Simulation summary

PbHg4Se2Te3 (R3m) by DFT-PBEsol (remark: without LO-TO splitting) -> ω_max(Γ) 155 1/cm
NiPtF6 (R-3) by r²SCAN+rVV10 -> volume 11.5 A^3/atom; vs experiment: volume = 12.00 Å³/atom (diffraction)